First-principles data

Formula  Symmetry  System  experimental value  Functional  Cell volume per atom [Å3/atom]
ScIn2GaO6  P-6m2  -  -  PBEsol  12
half-Heusler MgCuSb  F-43m  -  volume = 19.55 Å³/atom (diffraction)  HSE12+SOC  20
Mn-Ru-Ni-Al compound MnRuNiAl  F-43m, no. 216  +0.75% axial strain in the [001] direction  -  SCAN+rVV10  12
bismuth oxide Bi2O3  Fdd2, no. 43  -  Bi2O3 (P-421c): volume = 16.88 Å³/atom (diffraction)  PET-OMat-S (machine-learned potential)  25
strontium calcium antimonide SrCaSb  I4/mmm, no. 139  at 4 GPa  -  BEEF-vdW  32
In2MgSiO6  R3, no. 146  -  -  PBEsol  10
CdBeSi2As4  I-4, no. 82  -  -  TPSSh  21
VSc3O4Br4  Fmm2, no. 42  at 6 GPa  -  r2SCAN+D3(BJ)  18
Nb-V-Au compound Nb2VAu2  I4/mmm, no. 139  -  -  r2SCAN-L  17
sodium mercury oxide Na2HgO2  I4/mmm, no. 139  -0.5% axial strain in the [100] direction  unstrained Na2HgO2 (I4/mmm): volume = 15.58 Å³/atom (diffraction)  PET-OMAD-S+D3(BJ) (machine-learned potential)  15
indium gallium aluminum phosphide InGaAl2P4  Cm, no. 8  -  -  GFN1-xTB (tight binding)  23
Ni-Cu compound NiCu2  I4/mmm, no. 139  -1.6% axial strain in the [110] direction  -  PET-OMAD-S (machine-learned potential)  11
AgScSe2  R-3m  -  -  PBEsol  21
Ti3HfSi2C6  P3m1, no. 156  -1.5% (0001) biaxial strain  -  r2SCAN-L  12
Al3InN3P  Pm, no. 6  -0.75% (001) biaxial strain  -  r2SCAN  14
half-Heusler CdLiP  F-43m, no. 216  -  -  r2SCAN  19